perovskite BaZrS3 (Pnma): calculated and measured properties

Static dielectric constant: calculated: r²SCAN+D3 61.8; RPBE 144; BLYP 274; r²SCAN and r²SCAN+rVV10 61.5; PBE+D3 68.1; revPBE 120; r²SCAN+D4 66.4; r²SCAN 75.2; GGA-PBE 87.6; r²SCAN+rVV10 61.5; GGA-PBEsol 67.5; revPBE+D3 65.9; DFT-LDA 64.1 | lab: 80 (distorted perovskite (GdFeO3 type), single crystal, impedance spectroscopy)